{"formula": "Pd-Al compound Pd₇Al", "sg": "I4/mmm, #139", "case": "ε_biax = -1.6% in the (001) plane", "xc": "MACE-MPA-0 (machine-learned potential)", "elastic strain energy [meV/atom]": 3.084, "mean biaxial stress (tension positive) [GPa]": -2.155}
{"formula": "C₂SiTi", "sg": "R3m, #160", "xc": "SevenNet-0 (machine-learned potential)", "single-crystal elastic constant C11 [GPa]": 290.1, "single-crystal elastic constant C12 [GPa]": 165.9, "single-crystal elastic constant C13 [GPa]": 140.1, "single-crystal elastic constant C33 [GPa]": 332.8, "single-crystal elastic constant C44 [GPa]": -93.05}
{"formula": "ordered NaSe₀.₅S₀.₅", "sg": "P6₃mc, #186", "xc": "r2SCAN", "electron effective mass [m_e]": 0.42}
{"formula": "Pb₃Se₄Sn₃Te₂", "sg": "C2/m, #12", "xc": "PET-OMAD-S (machine-learned potential)", "polycrystalline shear modulus in the Voigt-Reuss-Hill approximation [GPa]": 21.69, "modulus of elasticity (Hill average) [GPa]": 56.35, "νH": 0.299, "polycrystalline longitudinal elastic wave velocity vl [km s⁻¹]": 3.203, "aggregate shear-wave velocity VS [km s⁻¹]": 1.715, "Debye temperature (elastic) [K]": 185.5}
{"formula": "La2FeO4", "sg": "I4/mmm", "xc": "PBEsol", "ΔHf [eV/atom]": -2.8}
{"formula": "D019 WCo3", "sg": "P63/mmc", "case": "-1.2% biaxial strain in the (0001) plane", "xc": "PET-OMat-S (machine-learned potential)", "elastic strain energy [meV/atom]": 5.816, "mean biaxial stress (tension positive) [GPa]": -6.931}
{"formula": "As₂B₃In₃N₄", "sg": "Amm2, #38", "xc": "rev-vdW-DF2", "volume per atom [Å^3/atom]": 17}
{"formula": "Co-Pd-Pt compound CoPdPt", "sg": "Imm2, #44", "xc": "MS0", "electronic density of states near the Fermi level (within about 0.2 eV) [states/eV per atom]": 0.767, "mean Fermi speed [10⁵ m/s]": 4.069, "DOS spin polarization near EF [%]": -40.06, "largest local magnetic moment (spin contribution) [Bohr magnetons]": 2.181}
{"formula": "Y2S2Te", "sg": "P-3m1", "xc": "PBEsol", "volume per atom [Å^3/atom]": 26}
{"formula": "strontium tantalum titanium oxide (Sr₃Ta₂TiO₉)", "sg": "P3̄m1, #164", "xc": "PBEsol+D3(BJ)-ATM", "ΔHf [eV/atom]": -3.2}
{"formula": "ScNi2", "sg": "Fd-3m", "case": "-1% uniaxial strain along [001]", "xc": "r2SCAN", "calculated energy gap [eV]": 0.0}
{"formula": "AgAsCu₂Se₄", "sg": "P4̄2m, #111", "xc": "PBEsol", "a-axis length [angstrom]": 5.304, "lattice parameter c [angstrom]": 5.654, "theoretical density [g cm⁻³]": 6.533, "average distance from each atom to its closest neighbor [angstrom]": 2.488}
{"formula": "yttrium copper fluoride (YCuF₆)", "sg": "R3̄m, #166", "xc": "BLYP", "remark": "doubtful", "volume per atom [Å^3/atom]": 12}
{"formula": "Hf-Cr-Al compound HfCr₄Al₃", "sg": "P4/mmm, #123", "xc": "PBEsol", "volume per atom [Å^3/atom]": 14}
{"formula": "MnPd2Al", "sg": "I4/mmm", "case": "on the lattice of MnPd2Ga", "xc": "v2-sregTM", "electronic density of states near the Fermi level (within about 0.2 eV) [states/eV per atom]": 0.310, "mean Fermi speed [10⁵ m/s]": 5.848, "DOS spin polarization near EF [%]": -10.06, "largest local magnetic moment (spin contribution) [Bohr magnetons]": 3.721, "experimental value": "unstrained MnPd2Al (phase not stated): ordered moment 4.4 μB (for Mn, disordered, neutron diffraction)"}
{"formula": "silver indium selenide (AgInSe₂)", "sg": "P4₂/m, #84", "xc": "PBEsol", "remark": "doubtful: it relaxed to a cell whose proportions differ from the given one's by over 8%", "min. optical phonon freq. at Γ (imag. as negative) [cm⁻¹]": 38.95, "⟨ε∞⟩": 5.451, "long-wavelength index of refraction (isotropic average)": 2.335, "linear birefringence (e-ray index minus o-ray index)": 0.268, "experimental value": "AgInSe2 (I-42d): size of the birefringence 0.003 (ne > no); AgInSe2 (chalcopyrite, I-42d): electronic permittivity 7.2, refractive index 2.62 (at 10600 nm)"}
{"formula": "AsB₂KO₆", "sg": "R3̄, #148", "xc": "HSE06", "theoretical density [g cm⁻³]": 3.314, "average distance from each atom to its closest neighbor [angstrom]": 1.557, "a-axis length [angstrom]": 4.686, "lattice parameter c [angstrom]": 18.31, "mean distance between the arsenic site and the 6 closest atoms [angstrom]": 1.823}
{"formula": "V2Ru", "sg": "P-3m1", "xc": "r2SCAN", "single-crystal elastic constant C33 [GPa]": 379.0, "single-crystal elastic constant C44 [GPa]": 142.2, "νH": 0.302, "polycrystalline longitudinal elastic wave velocity vl [km s⁻¹]": 6.920, "aggregate shear-wave velocity VS [km s⁻¹]": 3.683, "Debye temperature (elastic) [K]": 518.6}
{"formula": "cesium lithium bromide (CsLi₂Br₃)", "sg": "P4̄m2, #115", "xc": "r2SCAN", "single-crystal elastic constant C33 [GPa]": 24.74, "single-crystal elastic constant C44 [GPa]": 12.27, "νH": 0.291, "polycrystalline longitudinal elastic wave velocity vl [km s⁻¹]": 2.952, "aggregate shear-wave velocity VS [km s⁻¹]": 1.603, "Debye temperature (elastic) [K]": 171.3}
{"formula": "alpha′-Ag3In", "sg": "Pm-3m", "xc": "r2SCAN", "a-axis length [angstrom]": 4.187, "theoretical density [g cm⁻³]": 9.916, "average distance from each atom to its closest neighbor [angstrom]": 2.961, "minimum first-shell coordination distance d_min of Ag [angstrom]": 2.961, "d_max from Ag to its first coordination shell [angstrom]": 2.961, "experimental value": "a = 4.144 Å (diffraction)"}
{"formula": "tungsten titanium molybdenum carbide (WTi₂Mo₂C₅)", "sg": "R3m, #160", "xc": "r2SCAN", "ΔHf [eV/atom]": -0.4}
{"formula": "mercury tin sulfide (Hg₃SnS₄)", "sg": "Pm3̄m, #221", "xc": "LDA", "min. optical phonon freq. at Γ (imag. as negative) [cm⁻¹]": 27.59}
{"formula": "C₅NbSi₃Ti", "sg": "P3m1, #156", "case": "+1% [0001] uniaxial strain", "xc": "PBEsol", "volume per atom [Å^3/atom]": 12}
{"formula": "BrPPbSr", "sg": "R3m, #160", "xc": "PBEsol", "remark": "without LO-TO splitting", "highest phonon wavenumber at q = 0 (without LO–TO splitting) [cm⁻¹]": 256}
{"formula": "VRu3", "sg": "Pm-3m", "xc": "PBEsol+SOC", "electronic density of states near the Fermi level (within about 0.2 eV) [states/eV per atom]": 1.159}
{"formula": "rubidium zinc phosphide (RbZn₄P₃)", "sg": "R3̄m, #166", "xc": "TASK", "hole eff. mass (directional harmonic avg.) [m_e]": 0.293}
{"formula": "CaPb2SnTe3S", "sg": "Pm", "xc": "r2SCAN", "hole eff. mass (directional harmonic avg.) [m_e]": 0.155}
{"formula": "tungsten titanium selenide (WTi₃Se₈)", "sg": "P6̄m2, #187", "xc": "HSE06+D3(BJ)", "calculated energy gap [eV]": 0.0}
{"formula": "O₆Sb₂Se", "sg": "Ccce, #68", "xc": "PBEsol", "onset of the high-absorption region (α ≥ 10/μm) [eV]": 2.591, "reflectance at 589 nm [%]": 24.94, "refractive index at 589 nm": 2.995, "optical extinction coefficient at a wavelength of 589 nm": 0.013, "refractive index at 193 nm": 1.872, "optical extinction coefficient at a wavelength of 193 nm": 1.850}
{"formula": "Na2SO4", "sg": "Cmcm", "xc": "revTPSS", "remark": "doubtful: it includes the strain energy of another functional's geometry", "ΔHf [eV/atom]": -1.8, "experimental value": "formation enthalpy -330.9 kcal/mol (III, 298 K)"}
{"formula": "cesium indium bismuth hydride (CsInBiH)", "sg": "P3m1, #156", "xc": "rev-vdW-DF2", "volume per atom [Å^3/atom]": 33}
{"formula": "vanadium selenide (V₃Se)", "sg": "I4̄2m, #121", "xc": "HSE06", "volume per atom [Å^3/atom]": 13}